LDA run on Mg8Ag2In (Imm2) finished: mean density of states in a window of roughly ±0.4 eV centred on E_F = 0.340 states/eV per atom
SCAN run on Rh3Ti5 (P63/mcm), neutral missing Rh atom, 32-atom supercell, Ti-rich conditions (remark: doubtful: it includes the strain energy of another functional's geometry) finished: defect formation energy = 1.52 eV
MGGAC run on Sc2Se3 (P21/m), (100) surface, 13.0 Å film finished: CBM depth below vacuum = 5.68 eV
LDA run on PtRh2Nb (P4/mmm), neutral Rh-on-Nb antisite, 32 atoms/cell finished: mean density of states in a window of roughly ±0.4 eV centred on E_F = 0.844 states/eV per atom
LDA run on (11-20) InZnMoF6 surface (P312), 11.0 Å thick film finished: valence band maximum below the vacuum level = 4.44 eV
PBE0 run on Pb3SSe2 (P21/m) finished: computed maximum gap around the Fermi energy = 1.391 eV, computed ε(lowest unoccupied) − ε(highest occupied) = 1.391 eV
HSE06 run on (100) Zn3Cd2Se5 surface (I-4m2), 6.1 Å thick film finished: computed energy gap = 2.47 eV
PBEsol+DMFT run on A-site-ordered perovskite Al4Mn3YO12, Cd incorporated on the Mn sublattice, site fraction 1/6 (remark: not the ground state) finished: maximum PM-phase persistent d-shell moment = 3.978 Bohr magnetons, highest instantaneous on-site magnetic moment of the d electrons = 4.061 Bohr magnetons
HSE06 run on Y3Sb2Te (P-3m1) finished: computed energy gap = 0.00 eV
PBEsol run on (001) MnTiSb surface (Pnma), 11.7 Å thick film finished: E_surf = 1.84 J/m^2
rVV10 run on SnVS4 (Pmn21), two-dimensional (2D) nanosheet, 2-layer-thick film finished: spin polarization near E_F = 68.05 %, max. atomic spin moment m_s = 0.747 Bohr magnetons
r2SCAN run on SrBaPBr (R3m), neutral missing P atom, 28-atom simulation cell, with respect to the elemental phases finished: defect formation energy = 3.83 eV
PBEsol run on Au3Pt (Pmm2), Co incorporated on the Pt sublattice, site fraction 1/8 finished: mean density of states in a window of roughly ±0.4 eV centred on E_F = 0.523 states/eV per atom, spin polarization near E_F = -22.55 %, total spin magnetic moment of the cell = 2.111 Bohr magnetons, max. atomic spin moment m_s = 1.955 Bohr magnetons
PBEsol run on (100) Sn2Pb3SSe4 surface (I4/mmm), 8.5 Å thick film finished: valence band maximum below the vacuum level = 4.47 eV
r2SCAN run on (0001) Ni3Mn surface (P63/mmc), 4.0 Å thick film finished: max. atomic spin moment m_s = 3.952 Bohr magnetons
r2SCAN run on PtZr6Sb2 (P31m) finished: unit-cell parameter a = 7.849 Å, lattice parameter c = 3.712 Å
HSE06 run on (100) Ni2Si surface (P4/nmm), 11.9 Å thick film finished: computed energy gap = 0.00 eV; vs measured: bulk Ni2Si (Pnma): band gap 0 eV (metallic, no gap)
r²SCAN-L run on ZnZr2N (R-3m), Hf incorporated on the Zr sublattice, site fraction 1/14 (remark: doubtful: it includes the strain energy of another functional's geometry) finished: substitution energy E_sub = -0.01 eV
r2SCAN run on (001) PdSr2Ba surface (Cmcm), 15.5 Å thick film finished: workfunction = 2.46 eV
PBEsol run on In3Se2 (Fdd2), neutral interstitial Se, 30 atoms/cell finished: mean density of states in a window of roughly ±0.4 eV centred on E_F = 0.272 states/eV per atom
M06-2X run on β-HgS finished: computed maximum gap around the Fermi energy = 2.710 eV, computed ε(lowest unoccupied) − ε(highest occupied) = 2.710 eV; vs measured: HgS (F-43m): optical gap 0.54 eV (film, absorption edge from transmission and reflection)
TM run on AlCuCoTi (F-43m), Zn incorporated on the Cu sublattice, site fraction 1/8 (remark: doubtful: it includes the strain energy of another functional's geometry) finished: substitution energy E_sub = 0.06 eV
PBEsol run on Heusler TiNi2Ga (Fm-3m), (110) surface, 8.2 Å film finished: workfunction = 4.35 eV
PBEsol+DMFT run on InCo2Y (Pmma), Al incorporated on the In sublattice, site fraction 1/8 finished: maximum PM-phase persistent d-shell moment = 0.936 Bohr magnetons, highest instantaneous on-site magnetic moment of the d electrons = 1.636 Bohr magnetons